Al₆PAs₃Sb₂ (P3m1), biaxial ε∥ = +0.8%, (101̄0) plane / HSE06@PBE / calculated bandgap energy 0.9 eV
SrRuO₃ (Imma), biaxial ε∥ = +3%, (001) plane / CHGNet 0.3.0 (machine-learned potential) / volume 13 Å³ per atom; vs expt.: unstrained SrRuO3 (Pnma): volume 12.08 Å³/atom (diffraction)
GeSi₄C₅ (R3m) / PET-MAD-S 1.6 (machine-learned potential) / volume 11 Å³ per atom
Cr₃FeO₆ (R3) / PBEsol+U (remark: doubtful) / directionally averaged hole effective mass (harmonic mean) 3.190 m0
CdHfO₃ (R3c) / DFT-PBEsol / GH 74.50 GPa / E_VRH 196.8 GPa / second-order elastic constant C11 313.4 GPa / second-order elastic constant C12 158.4 GPa / second-order elastic constant C13 130.1 GPa
cubic KSnI₃ / DFT (r2SCAN) / volume 48 Å³ per atom
HfZr₃O₈ (C2/m), at a pressure of 8 GPa / DFT-PBEsol (remark: doubtful) / directionally averaged hole effective mass (harmonic mean) 0.695 m0
WMo₃O₈ (P2/m) / DFT-PBEsol / volume 11 Å³ per atom